Calculated properties

| Crystal | Space group | System | Method | Atomic volume [Å^3/atom] | experimental value |
|---|---|---|---|---|---|
| RbAu$_5$ | #191 | - | DFT (LDA) | 20.6 | volume = 21.30 Å³/atom (diffraction) |
| defect chalcopyrite CdGa2Se4 | I-4 | - | PET-OMat-S+D3(BJ) (machine-learned potential) | 25.6 | volume = 25.28 Å³/atom (diffraction) |
| Zn$_5$S$_2$Se$_2$Te | #119 | - | DFT (LDA) | 21.5 | - |
| Li$_2$Cu$_2$SeTe | #99 | - | PET-OMAD-S (machine-learned potential) | 17.0 | - |
| Ti8Mo4CN3 | P-3m1 | - | PET-OMAD-S (machine-learned potential) | 12.9 | - |
| PtPdGe$_2$ | #11 | under uniaxial strain of +3% in the [010] direction | DFT (PBEsol) | 16.1 | - |
| GeZrO4 | P-4m2 | - | PBE+U | 11.0 | GeZrO4 (I41/a): volume = 10.41 Å³/atom (diffraction) |
| MgSbBiS | #129 | at 3 GPa | PET-OMAD-S (machine-learned potential) | 23.4 | - |